First-principles data

GGA-PBEsol run on MoBaSe4 (I4_1/a) finished: volume per atom = 30.7 A^3/atom
HSE run on ZnKAs (P6_3/mmc) finished: volume per atom = 26.8 A^3/atom [experimental value: volume 26.43 Å³/atom (diffraction)]
PET-OMAD-S (machine-learned potential) run on AgCaSrP (F-43m) finished: volume per atom = 23.8 A^3/atom
DFT-LDA run on Si7Ge9 (P3m1) finished: volume per atom = 20.7 A^3/atom
r²SCAN run on SiSn (Pmma), +2.4% biaxial strain in the (001) plane finished: volume per atom = 27.7 A^3/atom
AM05 run on AlKO2 (Pna2_1) finished: volume per atom = 14.9 A^3/atom [experimental value: AlKO2 (Pbca): volume 14.35 Å³/atom (300 K, diffraction)]
SOGGA run on Al4MgAgLa (P4/mmm) finished: volume per atom = 20.6 A^3/atom
PET-MAD-S 1.6 (machine-learned potential) run on Pd2LaBaSb2 (P-3m1) finished: volume per atom = 27.5 A^3/atom
vdW-DF2 run on Ti3Fe2Ni (P4/mmm) finished: volume per atom = 13.8 A^3/atom
r2SCAN+D4 run on Zn2BeMgTe4 (R3m) finished: volume per atom = 28.0 A^3/atom
HSE run on GaZn3Mn4Ge4 (Amm2) (remark: doubtful) finished: volume per atom = 17.2 A^3/atom
r2SCAN+D3(BJ) run on CuMgO2 (Cmme), -1.5% uniaxial strain along [010] finished: volume per atom = 9.2 A^3/atom
PET-OMAD-S (machine-learned potential) run on Rh (R-3m) finished: volume per atom = 13.5 A^3/atom [experimental value: Rh (Fm-3m): volume 13.75 Å³/atom (diffraction)]
MACE-MPA-0 (machine-learned potential) run on Hf3TiP4 (P3m1), at 7.5 GPa finished: volume per atom = 16.4 A^3/atom
SevenNet-0 (machine-learned potential) run on Ni5Pb (R32) finished: volume per atom = 12.8 A^3/atom
GGA-PBEsol run on In2Al2As3Sb (R3m), +2% uniaxial strain along [1-100] finished: volume per atom = 27.1 A^3/atom